Sn₃VS₇Se (P3m1), -2% biaxial strain in the (0001) plane by rev-vdW-DF2 -> lattice strain Δd/d0 of the (0001) planes 1.751 %
Ti₂NbSr₃O₉ (P4/mmm), -1.5% biaxial strain in the (001) plane by DFT (PBE) -> unit-cell edge length a 3.928 Å, lattice parameter c 12.07 Å, calculated density 5.311 g/cm3, nearest-neighbor distance averaged over all atoms 2.123 Å, shortest center-to-vertex distance in the Nb coordination polyhedron 1.964 Å, longest Nb bond length in the first coordination shell 2.018 Å
GeSi3 (Pmn21), -0.75% biaxial strain in the (001) plane by DFT (PBEsol) -> lowest q = 0 optical phonon frequency ν_opt (minus sign if imaginary) 94.67 1/cm
AlGaNAs (Pmm2), +1.5% uniaxial strain along [100] by rSCAN -> mean atomic volume 16.1 A^3/atom
γ-CuCl, +1% uniaxial strain along [001] by GLLB-SC -> calculated lowest direct band-gap energy E_dir 2.582 eV; vs observed: unstrained CuCl (F-43m): band gap 3.39 eV (2 K)
Mg (Fm3̄m) by PBEsol+D3(BJ) -> c44 30.68 GPa, Hill-averaged Poisson ratio 0.310, polycrystalline P-wave velocity 5.861 km/s, speed of sound (shear waves, polycrystal) 3.076 km/s, θD from elastic constants 368.6 K; vs observed: Mg (P63/mmc): Poisson's ratio 0.29 (polycrystal, 295 K), longitudinal speed of sound 5.77 km/s (drawn, annealed), transverse speed of sound 3.05 km/s (polycrystal, 295 K), Debye temperature 400 K (calorimetric, low-temperature limit)
Si₃C₅ (P4̄3m) by Tersoff (force field) -> lowest q = 0 optical phonon frequency ν_opt (minus sign if imaginary) 729.7 1/cm
ScInO₃ (R32) by SevenNet-l3i5 (machine-learned potential) -> formation energy -2.53 eV/atom
Cd₄SrS₅ (R3̄m), at 1.5 GPa by DFT (PBEsol) -> unit-cell edge length a 3.897 Å, lattice parameter c 46.95 Å, calculated density 5.629 g/cm3, nearest-neighbor distance averaged over all atoms 2.720 Å, shortest center-to-vertex distance in the S coordination polyhedron 2.689 Å, longest S bond length in the first coordination shell 2.885 Å
Li4NH (I41/a), +2% biaxial strain in the (100) plane by MACE-MPA-0 (machine-learned potential) -> E_strain -0.430 meV/atom, average of the two in-plane principal stresses (tension taken as positive) 1.765 GPa
ordered Cs₀.₅Rb₀.₅H (P4/mmm) by vdW-DF-C09 -> bulk modulus B 16 GPa
SnTiPb₂O₆ (P4/mmm) by DFT (PBE) -> formation energy -1.69 eV/atom
Ti2PtS4Se2 (P-3m1) by rev-vdW-DF2 -> formation energy -1.03 eV/atom
cubic perovskite MgRbF₃ (Pm3̄m) by DFT (r2SCAN) (remark: without LO-TO splitting) -> highest Γ-point phonon frequency 405 1/cm
ordered NiS₀.₅Se₀.₅ (P3m1) by WC -> calculated band-gap energy 0.00 eV
NiPdPtCo (Pmmm) by LAK -> density of states within about 0.2 eV of the Fermi energy 0.812 states/eV per atom, Fermi velocity averaged over the Fermi surface 3.607 10⁵ m/s, spin polarisation near the Fermi level -71.82 %, largest atomic spin magnetic moment 2.299 μB
SnHfZn₂O₆ (R3), -0.5% uniaxial strain along [11-20] by DFT (PBEsol) -> E_strain 0.224 meV/atom, uniaxial stress (tension positive) -1.098 GPa
Cd₃MgS₂Se₂ (Cm), -1% biaxial strain in the (001) plane by DFT (PBEsol) -> mean atomic volume 25.7 A^3/atom
CrHfEuKO₆ (F4̄3m) by DFT (PBEsol) -> net magnetic moment μ 0.80 Bohr magnetons per atom
fluorite ZrO₂, at 6 GPa by DFT (PBE) -> εs 40.1; vs observed: ZrO2 (cubic, Fm-3m) at ambient pressure: static permittivity 27.2
WS2 (P63/mmc) by PBE+D3(BJ) -> me* 0.50 m_0
ordered Pd₂Ge₀.₅Si₀.₅ (P6̄m2), at 2.5 GPa by AM05 -> mean atomic volume 14.0 A^3/atom
Sb₂Se₂Te (R3̄m), -1% biaxial strain in the (0001) plane by DFT (LDA) (remark: doubtful: the gap is so narrow that the bands may be crossed or inverted) -> calculated lowest direct band-gap energy E_dir 0.089 eV
beta-cristobalite SiO₂ (I4̄2d), +0.5% biaxial strain in the (001) plane by HSE06@PBE -> calculated lowest direct band-gap energy E_dir 7.513 eV; vs observed: unstrained SiO2 (P42/mnm): optical gap 8.75 eV (single crystal, 290 K, optical absorption threshold)
double perovskite AgBa₂O₆I, at 12 GPa by hybrid DFT (HSE06) -> calculated lowest direct band-gap energy E_dir 0.866 eV
Eu₅Si₂Bi₂ (Cmce) by PBE+U -> mean atomic volume 32.9 A^3/atom
Ta₂O₅ (Cmmm), +2% uniaxial strain along [010] by GW (G0W0 from PBE) -> calculated band-gap energy 3.42 eV; vs observed: unstrained Ta2O5 (orthorhombic): band gap 4.1 eV
ordered TiSe₀.₅S₀.₅ (P6̄m2) by DFT (PBEsol) -> mean atomic volume 15.4 A^3/atom
PtZrS₄, two-dimensional structure, -1% uniaxial strain in its plane, at right angles to a shortest lattice vector by DFT (PBEsol) -> electron affinity (EA) 5.16 eV
Sn₃Ti₂O₁₀ (Cmmm) by hybrid DFT (HSE06) -> calculated band-gap energy 3.32 eV
GaB3N2As2 (Amm2), on the lattice of GaB3N2P2 by DFT (PBEsol) -> density of states within about 0.2 eV of the Fermi energy 0.083 states/eV per atom
ZnPtZr₄ (C2/m), +1% biaxial strain in the (001) plane by DFT (PBEsol) -> calculated band-gap energy 0.00 eV